1. cubic TaCo2 (space group Fd-3m), ferromagnetic (001) sheets with alternating magnetization: DFT (PBEsol) atomic volume 12.2 Å^3/atom; vs expt.: TaCo2 (Fd-3m): volume 12.59 Å³/atom (diffraction)
2. trigonal TaMoN2 (space group P-3m1): MACE-MPA-0 (machine-learned potential) lowest optical-branch frequency at the BZ center (negative for an imaginary mode) 63.04 cm⁻¹
3. TiP-type HfAs (space group P63/mmc), +1% biaxial strain in the (0001) plane: mBEEF computed band gap 0.00 eV
4. monoclinic Au8Mg3 (space group C2/m): r²SCAN+SOC average DOS within approximately ±0.4 eV of the Fermi level 0.262 states/eV per atom
5. hexagonal elemental nitrogen (space group P6_3/mmc): PBEsol+D3 m_e* 1.78 m0
6. wurtzite cadmium(II) selenide (space group P6_3mc): DFT-LDA bulk modulus B_0 58 GPa; vs expt.: bulk modulus 53 GPa
7. GaIn3AlN5 (space group R3m), -2.25% uniaxial strain along [11-20], other dimensions held: HISS computed band gap 1.83 eV
8. tetragonal VAg6In (space group P4/mmm): r²SCAN+SOC (remark: not the ground state) net spin moment 0.41 Bohr magnetons per atom
9. orthorhombic CoNi5Si6 (space group Pmm2): mBEEF atomic volume 11.1 Å^3/atom
10. orthorhombic LaScPtFeZn4 (space group Amm2): PET-OMat-S (machine-learned potential) E_f -0.35 eV atom⁻¹
11. cubic Rb2AgYF6 (space group Fm-3m): DD-r²SCANH reflectance (589 nm) 2.660 %, real part of the complex refractive index at 589 nm 1.390, optical constant k at λ = 589 nm 0.000, real part of the complex refractive index at 193 nm 1.438, optical constant k at λ = 193 nm 0.000
12. SrZrSbAsO8 (space group Cm): DFT (r2SCAN) computed lowest direct bandgap 3.520 eV